Relaxed structures from a DFT study of K on Ge's site in GeO2 (P42/mnm)

They can include metastable forms and reference structures, such as a clean host or a free molecule. Learned potentials proposed many of the starting structures, and made any amorphous part.

A periodic cell (Ge31KO64, charge -3), relaxed in HSE06:
96
Lattice="0 8.8233 -5.7402 8.8233 0 -5.7402 -8.8233 0 -5.7402" pbc="T T T"
O 0.92 7.899 -15.548
O -1.382 7.433 -14.335
Ge 0.01 8.81 -14.336
O 0.836 3.546 -12.927
O -0.862 5.258 -12.9
Ge -2.206 6.616 -12.914
Ge 2.21 6.606 -12.912
O -3.561 7.959 -12.906
O 0.853 7.958 -12.873
O 5.269 7.972 -12.925
O -1.339 3.027 -11.48
O 3.115 3.148 -11.479
Ge -0.006 4.382 -11.48
Ge 4.398 4.404 -11.48
O 1.356 5.739 -11.48
O 5.661 5.68 -11.48
O -3.069 5.759 -11.48
O -5.781 7.476 -11.48
O -1.362 7.454 -11.48
O 3.073 7.462 -11.48
Ge -4.44 8.814 -11.48
Ge 4.44 8.82 -11.48
O -3.573 3.557 -10.062
O -0.862 5.258 -10.06
O -3.56 7.959 -10.053
O 0.854 7.958 -10.086
Ge -2.209 2.211 -9.997
Ge 2.239 2.221 -10.048
O 0.836 3.545 -10.032
O 5.246 3.555 -10.035
O -5.277 5.273 -10.047
O 3.544 5.27 -10.027
Ge -2.207 6.616 -10.046
Ge 2.21 6.606 -10.047
Ge 6.583 6.56 -10.048
Ge -6.669 6.663 -10.019
O 5.268 7.971 -10.035
O -0.961 1.037 -9.606
O 5.653 1.416 -8.654
O 7.381 3.187 -8.66
O -3.167 1.414 -8.566
O 1.404 1.361 -8.584
O -5.755 3.074 -8.617
O 3.069 3.074 -8.602
O -1.446 3.19 -8.559
Ge -4.424 4.41 -8.611
Ge -0.007 4.405 -8.61
Ge 4.399 4.41 -8.609
O -7.443 5.697 -8.577
O -3.079 5.741 -8.618
O 1.381 5.697 -8.642
O 5.744 5.742 -8.601
O -5.705 7.439 -8.575
O -1.381 7.431 -8.626
O 3.118 7.439 -8.644
Ge -4.411 8.822 -8.608
Ge 0.01 8.809 -8.624
Ge 4.412 8.821 -8.611
O 0.919 7.899 -7.411
O -5.255 0.841 -7.186
O 3.574 0.861 -7.156
Ge -6.583 2.222 -7.171
Ge -2.213 2.207 -7.17
Ge 2.206 2.203 -7.172
Ge 6.614 2.21 -7.222
O 0.853 3.549 -7.166
O -3.579 3.553 -7.184
O 5.251 3.557 -7.158
O -5.28 5.27 -7.193
O -0.842 5.254 -7.186
O 3.546 5.273 -7.172
Ge -2.24 6.561 -7.172
Ge 2.153 6.663 -7.2
O -0.857 0.855 -7.115
Ge -0.007 0.002 -5.739
K 8.596 0.186 -5.739
O 5.819 1.318 -5.739
O -3.083 1.358 -5.74
O 1.371 1.351 -5.739
O -7.262 1.466 -5.74
O -1.371 3.082 -5.74
O 3.055 3.068 -5.74
Ge 0.003 4.434 -5.74
Ge 4.388 4.432 -5.739
O 1.343 5.773 -5.739
O -1.487 7.229 -5.74
O -0.857 0.855 -4.364
O -5.256 0.84 -4.294
O 3.573 0.861 -4.323
Ge -2.213 2.207 -4.31
Ge 2.206 2.202 -4.306
O 0.853 3.549 -4.313
O -0.843 5.253 -4.293
O 1.402 1.362 -2.894
Ge -0.006 4.405 -2.869
O -0.97 1.028 -1.873

A periodic cell (Ge31KO64, charge -2, net moment 1 μB), relaxed in HSE06 with forces of up to 0.14 eV/Å left:
96
Lattice="0 8.8233 -5.7402 8.8233 0 -5.7402 -8.8233 0 -5.7402" pbc="T T T"
O 0.889 7.932 -15.633
Ge 0.016 8.806 -14.366
O -1.369 7.42 -14.336
O 0.858 3.544 -12.923
O -0.861 5.24 -12.906
Ge -2.202 6.614 -12.913
Ge 2.218 6.607 -12.919
O -3.551 7.956 -12.908
O 0.862 7.955 -12.897
O 5.287 7.962 -12.913
O -1.356 3.044 -11.477
O 3.124 3.124 -11.476
Ge 0.006 4.391 -11.479
Ge -4.456 4.467 -11.459
O 1.369 5.733 -11.489
O 5.669 5.671 -11.471
O -3.063 5.763 -11.473
O -5.77 7.471 -11.483
O -1.349 7.454 -11.48
O 3.085 7.45 -11.486
Ge -4.432 8.804 -11.478
Ge 4.434 8.799 -11.48
Ge 2.235 2.201 -10.055
O -3.575 3.562 -10.061
O -0.848 5.272 -10.053
Ge 2.231 6.585 -10.057
O 0.882 7.93 -10.128
Ge -2.206 2.223 -9.977
O 0.837 3.542 -10.039
O 5.265 3.54 -10.017
O -5.282 5.287 -10.032
O 3.551 5.256 -10.039
Ge 6.592 6.545 -10.036
Ge -2.191 6.627 -10.034
Ge -6.688 6.691 -10.033
O -3.546 7.96 -10.044
O 5.285 7.968 -10.04
O -0.957 1.033 -9.631
O 3.116 7.44 -8.651
Ge 0.102 8.753 -8.693
O -3.158 1.414 -8.564
O 1.41 1.352 -8.591
O 5.71 1.38 -8.612
O -5.747 3.064 -8.614
O 3.071 3.072 -8.605
O 7.434 3.096 -8.63
O -1.437 3.186 -8.556
Ge -8.782 4.413 -8.602
Ge -4.419 4.41 -8.606
Ge 0.003 4.401 -8.609
Ge 4.378 4.423 -8.616
O -7.446 5.723 -8.588
O -3.057 5.748 -8.615
O 1.383 5.706 -8.643
O 5.742 5.731 -8.594
O -5.719 7.452 -8.584
O -1.359 7.48 -8.6
Ge -4.409 8.806 -8.602
Ge 4.425 8.816 -8.613
O 0.921 7.916 -7.387
O -5.243 0.832 -7.184
O 3.59 0.861 -7.157
Ge -6.569 2.202 -7.165
Ge -2.2 2.2 -7.167
Ge 2.21 2.2 -7.179
Ge 6.503 2.296 -7.174
O -3.565 3.549 -7.18
O 0.857 3.542 -7.167
O 5.225 3.587 -7.154
O -0.833 5.24 -7.183
O -5.271 5.265 -7.192
O 3.539 5.283 -7.172
Ge -2.225 6.539 -7.155
Ge 2.159 6.661 -7.2
O -0.851 0.852 -7.13
Ge 0.004 0.001 -5.771
K 8.462 0.257 -5.837
O -3.069 1.343 -5.734
O 1.382 1.343 -5.744
O 5.834 1.312 -5.747
O -7.278 1.438 -5.743
O -1.359 3.059 -5.727
O 3.063 3.072 -5.744
Ge -4.413 4.386 -5.743
Ge 0.012 4.42 -5.733
O 1.345 5.767 -5.74
O -1.443 7.187 -5.722
O -5.231 0.844 -4.288
O -0.831 0.831 -4.347
O 3.594 0.858 -4.33
Ge -2.218 2.182 -4.314
Ge 2.23 2.201 -4.312
O 0.868 3.538 -4.304
O -0.854 5.203 -4.271
O 1.435 1.329 -2.912
O -0.819 1.253 -1.923

A periodic cell (Ge31KO64, charge -1), relaxed in HSE06 with forces of up to 0.16 eV/Å left:
96
Lattice="0 8.8233 -5.7402 8.8233 0 -5.7402 -8.8233 0 -5.7402" pbc="T T T"
O 0.888 7.944 -15.622
O -1.364 7.466 -14.359
Ge 0.089 8.756 -14.292
O 0.852 3.548 -12.92
O -0.863 5.25 -12.915
Ge -2.201 6.625 -12.922
Ge 2.229 6.586 -12.911
O 0.88 7.934 -12.856
O -3.552 7.959 -12.916
O 5.286 7.961 -12.914
O -1.384 3.06 -11.481
Ge 0.004 4.398 -11.482
Ge -4.483 4.497 -11.482
O 1.367 5.732 -11.482
O -3.071 5.768 -11.482
O 3.085 7.44 -11.482
O -5.782 7.474 -11.482
O -1.347 7.452 -11.482
Ge -4.44 8.799 -11.482
Ge 0.004 8.821 -11.482
Ge 4.416 8.78 -11.482
Ge 2.245 2.196 -10.061
O -3.606 3.594 -10.065
Ge 6.591 6.533 -10.054
Ge 2.228 6.586 -10.054
O 0.879 7.933 -10.108
Ge -2.329 2.3 -10.034
O 0.851 3.548 -10.044
O 5.277 3.541 -10.016
O -5.301 5.296 -10.038
O -0.863 5.251 -10.048
O 3.55 5.252 -10.041
Ge -2.201 6.625 -10.042
Ge -6.688 6.683 -10.032
O -3.552 7.958 -10.047
O 5.286 7.962 -10.049
O -0.839 1.232 -9.595
Ge 0.087 8.758 -8.673
O 1.419 1.337 -8.576
O -3.12 1.384 -8.606
O 5.706 1.382 -8.617
O -5.752 3.066 -8.614
O -1.377 3.074 -8.593
O 3.07 3.065 -8.61
O 7.446 3.074 -8.631
Ge -8.782 4.413 -8.605
Ge -4.449 4.427 -8.603
Ge 0.041 4.413 -8.619
Ge 4.375 4.426 -8.621
O -7.453 5.728 -8.588
O -3.073 5.745 -8.623
O 1.372 5.728 -8.636
O 5.749 5.744 -8.6
O -5.726 7.448 -8.578
O 3.097 7.447 -8.646
O -1.365 7.468 -8.604
Ge -4.411 8.802 -8.604
Ge 4.412 8.802 -8.62
O 0.887 7.944 -7.344
O -5.236 0.838 -7.193
O 3.593 0.859 -7.153
Ge -6.579 2.196 -7.163
Ge -2.219 2.174 -7.162
Ge 2.221 2.202 -7.172
Ge 6.495 2.298 -7.189
O -3.546 3.542 -7.208
O 0.864 3.542 -7.175
O 5.217 3.593 -7.158
O -0.864 5.193 -7.208
O -5.273 5.253 -7.182
O 3.523 5.295 -7.186
Ge -2.232 6.533 -7.168
Ge 2.136 6.684 -7.191
O -0.841 0.827 -7.147
K 8.418 0.27 -5.743
O -3.073 1.33 -5.742
O 1.375 1.344 -5.742
O 5.835 1.307 -5.742
O -7.296 1.435 -5.742
O -1.354 3.036 -5.742
O -5.686 3.11 -5.742
O 3.064 3.076 -5.742
Ge -4.404 4.37 -5.742
Ge 0.005 4.41 -5.741
O -3.157 5.664 -5.741
O 1.325 5.777 -5.742
O -1.431 7.169 -5.741
O -5.236 0.839 -4.29
O -0.842 0.827 -4.337
O 3.594 0.858 -4.331
Ge -2.22 2.174 -4.322
Ge 2.222 2.202 -4.312
O 0.865 3.541 -4.308
O -0.865 5.192 -4.275
O 1.421 1.336 -2.908
O -0.833 1.242 -1.888

A periodic cell (Ge31KO64, charge +1), relaxed in HSE06 with forces of up to 0.29 eV/Å left:
96
Lattice="0 8.8233 -5.7402 8.8233 0 -5.7402 -8.8233 0 -5.7402" pbc="T T T"
O 1.057 8.365 -15.788
O 1.312 5.855 -14.41
O -1.285 7.487 -14.416
O 0.886 3.506 -12.932
O -0.83 5.242 -12.936
Ge -2.167 6.643 -12.945
Ge 2.199 6.616 -12.932
O -3.53 7.989 -12.931
O 0.866 7.976 -12.907
O 5.319 7.959 -12.897
O -1.383 3.071 -11.491
Ge 0.009 4.385 -11.483
Ge -4.441 4.513 -11.511
O 1.342 5.739 -11.507
O 5.624 5.662 -11.497
O -3.044 5.781 -11.505
O -1.317 7.445 -11.496
O 3.08 7.428 -11.502
O -5.725 7.473 -11.497
Ge -4.401 8.807 -11.464
Ge 0.011 8.822 -11.472
Ge 4.41 8.782 -11.484
O 1.44 0.692 -10.851
O 0.855 3.474 -10.053
O -3.581 3.633 -10.07
O 3.489 5.194 -10.072
O -5.268 5.295 -10.052
Ge 6.572 6.51 -10.078
Ge -6.547 6.638 -10.079
Ge -2.172 6.621 -10.053
Ge 2.21 6.591 -10.076
O 0.888 7.947 -10.104
O 5.311 7.973 -10.067
Ge -2.361 2.31 -10.037
O 5.209 3.512 -10.044
O -0.845 5.23 -10.048
O -3.521 7.947 -10.043
Ge 2.23 2.094 -9.919
O -0.855 1.313 -9.587
O -5.705 3.09 -8.687
O 7.445 3.101 -8.653
O 3.106 7.432 -8.664
Ge 0.072 8.756 -8.666
O -3.157 1.401 -8.598
O 5.75 1.38 -8.601
O -1.384 3.073 -8.579
O 3.069 3.056 -8.581
Ge -8.787 4.417 -8.631
Ge 0.07 4.399 -8.621
Ge 4.36 4.433 -8.629
Ge -4.411 4.454 -8.606
O -3.072 5.742 -8.622
O 1.362 5.743 -8.646
O 5.753 5.766 -8.613
O -5.719 7.451 -8.601
O -1.351 7.458 -8.6
Ge -4.352 8.802 -8.582
Ge 4.409 8.792 -8.63
Ge 0.005 0.072 -8.514
O 1.383 1.371 -8.441
Ge -6.496 2.254 -7.323
O 0.893 8 -7.316
O -5.306 0.824 -7.171
O 3.601 0.848 -7.15
Ge -2.243 2.175 -7.152
Ge 6.507 2.331 -7.202
O -3.62 3.51 -7.178
O 0.891 3.575 -7.151
O 5.228 3.617 -7.184
O -5.353 5.188 -7.189
O -0.871 5.167 -7.229
O 3.517 5.301 -7.195
Ge -2.222 6.505 -7.172
Ge 2.125 6.711 -7.21
O -0.885 0.842 -7.104
Ge 2.249 2.228 -7.118
K 8.123 0.282 -5.793
O 5.795 1.358 -5.75
O -3.084 1.337 -5.736
O 1.376 1.354 -5.729
O -5.894 2.88 -5.734
O -1.376 3.04 -5.743
O 3.101 3.085 -5.732
Ge -4.451 4.358 -5.742
Ge -0.007 4.423 -5.747
O 1.315 5.848 -5.727
O -1.371 7.063 -5.743
O -0.835 0.825 -4.334
O 3.586 0.847 -4.332
Ge -2.211 2.173 -4.319
Ge 2.229 2.206 -4.349
O 0.89 3.568 -4.317
O -0.884 5.171 -4.285
O -5.148 0.859 -4.237
O 1.451 1.353 -2.918
O -0.762 1.324 -1.906

A periodic cell (Ge31KO64, charge +3), relaxed in HSE06 with forces of up to 0.17 eV/Å left:
96
Lattice="0 8.8233 -5.7402 8.8233 0 -5.7402 -8.8233 0 -5.7402" pbc="T T T"
O 1.062 8.224 -15.769
O 1.347 5.85 -14.399
O -1.313 7.418 -14.355
O 0.845 7.997 -12.953
O 0.905 3.526 -12.929
O -0.853 5.199 -12.943
Ge -2.193 6.611 -12.908
Ge 2.198 6.629 -12.93
O -3.545 7.971 -12.924
O 5.34 7.966 -12.89
Ge -0.026 4.378 -11.481
Ge -4.429 4.47 -11.468
O 1.349 5.718 -11.525
O -3.054 5.766 -11.477
O -5.699 7.416 -11.499
O -1.329 7.442 -11.494
O 3.096 7.404 -11.51
Ge -4.414 8.784 -11.475
Ge -0.005 8.811 -11.519
Ge 4.384 8.761 -11.465
O -1.433 3.072 -11.413
O 0.931 7.896 -10.192
O 0.804 3.446 -10.054
O 3.518 5.188 -10.093
Ge -6.496 6.547 -10.09
Ge 2.226 6.538 -10.088
Ge -2.181 6.625 -10.056
O 5.317 7.952 -10.056
O 5.231 3.535 -10.039
O -3.565 3.566 -10.049
O -5.245 5.246 -10.027
O -0.831 5.266 -10.037
Ge 6.572 6.545 -9.99
O -3.534 7.969 -10.031
Ge -2.213 2.245 -9.927
Ge 2.233 2.217 -9.888
O -0.959 0.966 -9.781
Ge 0.181 8.635 -8.782
O -5.704 3.068 -8.687
O 1.372 5.695 -8.659
O 3.116 7.397 -8.675
O 5.686 1.398 -8.595
Ge -4.366 4.406 -8.601
Ge -0.003 4.402 -8.598
Ge 4.355 4.449 -8.624
Ge -8.708 4.487 -8.624
O -3.051 5.748 -8.62
O 5.732 5.742 -8.589
O -5.726 7.449 -8.618
O -1.347 7.5 -8.598
Ge -4.397 8.797 -8.59
Ge 4.411 8.794 -8.61
Ge -0.113 0.102 -8.544
O -3.164 1.408 -8.542
O 1.355 1.386 -8.503
O 3.078 3.078 -8.548
O -1.429 3.167 -8.512
Ge -6.48 2.272 -7.319
O 0.903 7.944 -7.347
O -5.347 0.796 -7.158
O 5.237 3.647 -7.18
O -5.299 5.204 -7.182
O 3.526 5.271 -7.171
Ge -2.228 6.552 -7.204
Ge 2.165 6.644 -7.224
O 3.586 0.831 -7.149
O -0.909 0.87 -7.102
Ge -2.234 2.214 -7.139
Ge 2.209 2.211 -7.117
O -3.621 3.519 -7.134
O 0.851 3.576 -7.148
O -0.835 5.312 -7.139
Ge 6.28 2.27 -7.04
K 8.41 0.675 -6.187
O -3.106 1.322 -5.739
O 5.778 1.274 -5.679
O 1.349 1.353 -5.725
O -5.929 2.859 -5.717
O -1.379 3.046 -5.715
O 3.099 3.052 -5.737
Ge -4.375 4.43 -5.742
Ge 0.002 4.4 -5.729
O -3.079 5.739 -5.735
O 1.327 5.829 -5.727
O -1.338 7.37 -5.702
O -7.275 0.351 -5.019
O -0.824 0.772 -4.307
O 3.555 0.809 -4.308
O -5.234 0.863 -4.265
Ge -2.266 2.126 -4.348
Ge 2.224 2.188 -4.342
O 0.923 3.602 -4.313
O -0.868 5.246 -4.299
O -1.261 3.056 -3.045
O 1.379 1.345 -2.884
O -0.956 2.022 -2.136

A periodic cell (Ge31KO64, net moment 1 μB), relaxed in HSE06 with forces of up to 0.12 eV/Å left:
96
Lattice="0 8.8233 -5.7402 8.8233 0 -5.7402 -8.8233 0 -5.7402" pbc="T T T"
O 1.089 8.342 -15.784
O 1.322 5.857 -14.412
O -1.312 7.439 -14.382
O 0.891 3.511 -12.939
O -0.829 5.235 -12.93
Ge -2.173 6.631 -12.933
Ge 2.195 6.631 -12.937
O -3.537 7.983 -12.924
O 0.845 7.985 -12.936
O 5.318 7.961 -12.897
O -1.354 3.064 -11.49
Ge 0.01 4.381 -11.479
Ge 4.362 4.372 -11.481
Ge -4.418 4.486 -11.49
O 1.343 5.737 -11.511
O 5.621 5.66 -11.484
O -3.039 5.774 -11.496
O 3.078 7.436 -11.504
O -5.71 7.469 -11.505
O -1.324 7.451 -11.496
Ge -4.393 8.814 -11.462
Ge 4.432 8.806 -11.48
O 1.459 0.662 -10.848
O -3.559 3.598 -10.069
O 3.481 5.19 -10.07
O -0.837 5.253 -10.052
Ge 6.56 6.524 -10.053
Ge 2.208 6.586 -10.075
Ge -6.536 6.652 -10.079
O 0.888 7.944 -10.125
O 5.297 7.974 -10.052
Ge -2.238 2.259 -9.978
O 0.823 3.458 -10.044
O 5.193 3.512 -10.04
O -5.252 5.294 -10.049
Ge -2.164 6.625 -10.047
O -3.515 7.946 -10.038
Ge 2.208 2.082 -9.918
O -0.943 1.099 -9.667
O -5.705 3.094 -8.691
O 7.428 3.122 -8.659
O 1.364 5.719 -8.652
O 3.121 7.422 -8.669
Ge 0.08 8.755 -8.694
Ge -0.064 0.097 -8.568
O -3.175 1.417 -8.561
O 5.752 1.382 -8.602
O 3.059 3.055 -8.582
Ge -8.787 4.42 -8.629
Ge -4.385 4.437 -8.612
Ge 0.008 4.378 -8.607
Ge 4.352 4.421 -8.623
O -3.058 5.748 -8.605
O 5.737 5.75 -8.607
O -5.702 7.452 -8.599
O -1.351 7.472 -8.596
Ge -4.35 8.809 -8.58
Ge 4.417 8.808 -8.622
O -1.474 3.203 -8.535
O 1.364 1.376 -8.448
O 0.926 7.986 -7.36
Ge -6.493 2.26 -7.326
O -5.315 0.823 -7.163
O 3.602 0.852 -7.15
Ge -2.23 2.217 -7.158
Ge 6.514 2.324 -7.184
O -3.657 3.506 -7.153
O 5.233 3.605 -7.18
O -5.352 5.195 -7.196
O -0.834 5.235 -7.196
O 3.526 5.285 -7.183
Ge 2.141 6.686 -7.223
O -0.891 0.867 -7.105
Ge 2.232 2.229 -7.125
O 0.874 3.575 -7.141
Ge -2.22 6.516 -7.149
K 8.193 0.254 -5.914
Ge 0.007 0.002 -5.763
O -3.079 1.344 -5.735
O 1.378 1.353 -5.733
O 5.817 1.354 -5.749
O -5.922 2.876 -5.727
O -1.382 3.071 -5.73
O 3.095 3.085 -5.737
Ge 0.001 4.443 -5.736
O 1.331 5.852 -5.724
O -1.397 7.099 -5.71
O -0.829 0.831 -4.353
Ge 2.235 2.206 -4.353
O 3.587 0.851 -4.332
Ge -2.216 2.183 -4.32
O 0.892 3.57 -4.316
O -0.875 5.191 -4.277
O -5.143 0.863 -4.236
O 1.458 1.354 -2.927
O -0.751 1.347 -1.955

A periodic cell (Ge31KO64, charge +2, net moment 1 μB), relaxed in DD-RSH-CAM with forces of up to 0.30 eV/Å left:
96
Lattice="0 8.8233 -5.7402 8.8233 0 -5.7402 -8.8233 0 -5.7402" pbc="T T T"
O 1.046 8.202 -15.736
O -1.315 7.437 -14.35
Ge 4.416 8.798 -14.326
O 0.84 8.002 -12.952
O 0.897 3.53 -12.939
O -0.849 5.196 -12.942
Ge -2.198 6.612 -12.923
Ge 2.199 6.625 -12.932
O -3.557 7.971 -12.921
O 5.292 7.977 -12.912
Ge -0.028 4.376 -11.48
Ge -4.419 4.474 -11.466
O 1.352 5.718 -11.526
O 5.724 5.72 -11.476
O -3.049 5.769 -11.477
O -5.71 7.424 -11.493
O -1.339 7.44 -11.495
O 3.083 7.404 -11.513
Ge -4.418 8.786 -11.474
Ge -0.003 8.809 -11.521
Ge 4.39 8.757 -11.468
O -1.434 3.068 -11.404
O 0.932 7.894 -10.2
O 3.516 5.18 -10.095
Ge -6.492 6.541 -10.087
Ge 2.23 6.533 -10.09
Ge 6.624 6.613 -10.058
O 0.81 3.462 -10.044
O 5.221 3.53 -10.043
O -3.557 3.582 -10.039
O -5.225 5.258 -10.025
O -0.83 5.261 -10.04
Ge -2.183 6.625 -10.04
O -3.543 7.97 -10.031
O 5.263 7.963 -10.035
Ge -2.208 2.243 -9.918
Ge 2.248 2.232 -9.874
O -0.944 0.993 -9.763
Ge 0.186 8.63 -8.799
O -5.701 3.077 -8.687
O 1.377 5.696 -8.658
O -7.464 5.834 -8.656
O 3.106 7.392 -8.675
O 5.684 1.407 -8.593
Ge -4.345 4.428 -8.592
Ge -0.007 4.399 -8.591
Ge -8.711 4.479 -8.633
Ge 4.385 4.473 -8.631
O -3.025 5.771 -8.584
O 5.76 5.766 -8.627
O -5.741 7.445 -8.62
O -1.329 7.505 -8.601
Ge 4.402 8.792 -8.618
Ge -0.12 0.103 -8.542
O -3.155 1.405 -8.54
O 1.369 1.396 -8.511
O 3.09 3.091 -8.546
O -1.429 3.152 -8.511
O 0.936 7.957 -7.383
Ge -6.486 2.272 -7.338
O -5.337 0.801 -7.169
O 5.251 3.657 -7.181
O -5.299 5.2 -7.183
O -0.827 5.259 -7.165
O 3.553 5.281 -7.176
Ge 2.17 6.642 -7.229
O 3.577 0.844 -7.145
O -0.9 0.871 -7.097
Ge -2.238 2.213 -7.137
Ge 2.212 2.22 -7.118
O -3.63 3.513 -7.13
O 0.86 3.568 -7.143
Ge -2.167 6.594 -7.132
Ge 6.276 2.276 -7.034
K 8.313 0.555 -6.182
O -3.102 1.32 -5.733
O 5.756 1.304 -5.676
O 1.36 1.359 -5.73
O -5.971 2.822 -5.724
O -1.39 3.032 -5.713
O 3.106 3.062 -5.741
Ge 0.001 4.42 -5.731
Ge -4.349 4.456 -5.745
O 1.358 5.815 -5.733
O -1.399 7.326 -5.71
O -7.337 0.313 -5.001
O -0.812 0.766 -4.312
O 3.545 0.821 -4.314
O -5.247 0.852 -4.262
Ge -2.27 2.131 -4.345
Ge 2.232 2.199 -4.348
O 0.933 3.598 -4.322
O -0.855 5.203 -4.28
O -1.24 3.021 -3.046
O 1.381 1.358 -2.895
O -0.973 2.013 -2.115

A periodic cell (Ge31KO64, charge -2, net moment 1 μB), relaxed in DD-RSH-CAM with forces of up to 0.11 eV/Å left:
96
Lattice="0 8.8233 -5.7402 8.8233 0 -5.7402 -8.8233 0 -5.7402" pbc="T T T"
O 0.896 7.93 -15.593
Ge 0.007 8.816 -14.354
Ge 0.012 4.413 -14.342
O -1.369 7.411 -14.327
Ge -4.403 8.822 -14.348
O 0.858 3.549 -12.921
O -0.86 5.235 -12.896
Ge -2.206 6.615 -12.913
Ge 2.22 6.606 -12.92
O -3.554 7.967 -12.902
O 0.86 7.97 -12.891
O 5.271 7.973 -12.927
O -1.323 2.988 -11.491
O 3.158 3.155 -11.472
Ge 0.02 4.39 -11.481
Ge -4.462 4.452 -11.454
O 1.378 5.742 -11.489
O 5.69 5.694 -11.474
O -3.071 5.764 -11.48
O -1.354 7.444 -11.483
O -5.779 7.478 -11.479
O 3.086 7.45 -11.489
Ge -4.428 8.812 -11.473
Ge 4.431 8.818 -11.48
O -3.562 3.574 -10.057
O -0.857 5.232 -10.068
Ge -2.203 6.601 -10.051
Ge 2.244 6.585 -10.057
O 0.891 7.938 -10.137
Ge -2.216 2.2 -9.976
Ge 2.274 2.24 -10.036
O 0.852 3.554 -10.04
O 5.274 3.566 -10.015
O -5.279 5.276 -10.035
O 3.566 5.269 -10.037
Ge 6.609 6.584 -10.049
Ge -6.688 6.688 -10.026
O -3.548 7.964 -10.045
O 5.271 7.987 -10.037
O -1.028 0.949 -9.647
O 1.391 5.703 -8.652
Ge 0.091 8.715 -8.709
O -3.173 1.428 -8.555
O 1.4 1.385 -8.593
O 5.727 1.4 -8.627
O -5.75 3.057 -8.613
O -1.408 3.148 -8.563
O 3.085 3.083 -8.595
O 7.433 3.112 -8.614
Ge -4.41 4.42 -8.608
Ge 0.005 4.402 -8.612
Ge 4.397 4.444 -8.615
O -7.449 5.722 -8.583
O -3.064 5.752 -8.614
O 5.748 5.753 -8.602
O -5.723 7.446 -8.586
O -1.344 7.401 -8.65
O 3.12 7.433 -8.646
Ge -4.414 8.8 -8.602
O 0.92 7.888 -7.418
O -5.243 0.836 -7.182
O 3.58 0.861 -7.164
Ge -6.539 2.236 -7.158
Ge -2.205 2.206 -7.164
Ge 2.205 2.206 -7.17
Ge 6.515 2.32 -7.175
O -3.55 3.569 -7.184
O 0.863 3.561 -7.163
O 5.231 3.6 -7.151
O -0.837 5.24 -7.184
O -5.261 5.267 -7.196
O 3.544 5.28 -7.168
Ge -2.215 6.564 -7.166
Ge 2.172 6.652 -7.205
O -0.855 0.852 -7.125
Ge -0.005 -0.001 -5.769
K 8.612 0.288 -5.825
O -3.061 1.363 -5.727
O 1.368 1.358 -5.739
O 5.782 1.357 -5.74
O -7.208 1.488 -5.727
O -1.35 3.065 -5.731
O 3.057 3.063 -5.732
Ge -4.388 4.412 -5.746
Ge 0.016 4.435 -5.735
O 1.351 5.78 -5.739
O -1.471 7.269 -5.742
O -0.828 0.826 -4.339
O 3.559 0.849 -4.314
O -5.215 0.853 -4.276
Ge -2.201 2.224 -4.309
Ge 2.199 2.194 -4.298
O 0.859 3.553 -4.302
O -0.845 5.232 -4.287
O 1.361 1.362 -2.871
O -1.167 0.85 -1.907

A periodic cell (Ge31KO64, charge -3), relaxed in DD-RSH-CAM with forces of up to 0.10 eV/Å left:
96
Lattice="0 8.8233 -5.7402 8.8233 0 -5.7402 -8.8233 0 -5.7402" pbc="T T T"
O 0.934 7.884 -15.488
O -1.394 7.427 -14.326
Ge -0.002 8.818 -14.324
O 0.839 3.563 -12.928
O -0.864 5.252 -12.9
Ge -2.211 6.616 -12.912
Ge 2.212 6.604 -12.913
O -3.573 7.962 -12.902
O 0.848 7.968 -12.867
O 5.251 7.974 -12.927
O -1.342 3.022 -11.48
O 3.133 3.154 -11.48
Ge -0.01 4.38 -11.48
Ge 4.405 4.409 -11.48
O 1.359 5.747 -11.48
O 5.665 5.676 -11.48
O -3.067 5.759 -11.48
O -5.795 7.477 -11.48
O -1.372 7.452 -11.48
O 3.067 7.458 -11.48
Ge -4.447 8.816 -11.48
O -3.567 3.558 -10.059
O -5.27 5.265 -10.052
O -0.864 5.252 -10.059
O -3.573 7.962 -10.057
O 0.847 7.968 -10.093
Ge -2.2 2.194 -9.998
Ge 2.245 2.239 -10.045
O 0.839 3.562 -10.032
O 5.251 3.56 -10.03
O 3.55 5.268 -10.027
Ge -2.211 6.616 -10.047
Ge 2.212 6.604 -10.047
Ge 6.574 6.568 -10.044
Ge -6.663 6.657 -10.01
O 5.252 7.974 -10.033
O -0.982 0.984 -9.643
O 5.662 1.411 -8.656
O 7.4 3.16 -8.657
Ge 4.408 0 -8.609
O -3.162 1.412 -8.563
O 1.393 1.386 -8.585
O -5.754 3.076 -8.619
O 3.069 3.076 -8.601
O -1.423 3.159 -8.562
Ge -4.421 4.412 -8.613
Ge -0.008 4.409 -8.61
Ge 4.402 4.412 -8.606
Ge 8.816 4.409 -8.61
O -7.435 5.692 -8.574
O -3.081 5.745 -8.618
O 1.389 5.692 -8.646
O 5.742 5.745 -8.601
O -5.699 7.429 -8.573
O -1.395 7.428 -8.634
O 3.124 7.429 -8.646
Ge -0.001 8.819 -8.635
O 0.933 7.884 -7.472
O -5.257 0.843 -7.187
O 3.568 0.859 -7.16
Ge -6.579 2.239 -7.175
Ge -2.221 2.213 -7.169
Ge 2.202 2.206 -7.171
Ge 6.623 2.195 -7.221
O -3.572 3.56 -7.19
O 0.853 3.565 -7.162
O 5.257 3.557 -7.161
O -5.274 5.268 -7.193
O -0.847 5.253 -7.186
O 3.554 5.265 -7.167
Ge -2.249 6.568 -7.176
Ge 2.16 6.657 -7.21
O -0.859 0.855 -7.116
Ge -0.008 0.002 -5.74
Ge 4.437 0.002 -5.74
K 8.708 0.104 -5.74
O 5.803 1.332 -5.74
O -3.083 1.365 -5.739
O 1.367 1.365 -5.74
O -7.26 1.518 -5.74
O -1.375 3.078 -5.74
O 3.056 3.063 -5.74
Ge 0.001 4.44 -5.739
Ge 4.399 4.42 -5.74
O 1.34 5.788 -5.739
O -1.533 7.253 -5.74
O -0.859 0.855 -4.364
O -5.257 0.843 -4.293
O 3.569 0.859 -4.32
Ge -2.221 2.213 -4.31
Ge 2.202 2.206 -4.309
O 0.853 3.565 -4.317
O -0.847 5.253 -4.293
Ge 4.408 0 -2.87
O 1.394 1.386 -2.895
O -0.979 0.986 -1.836
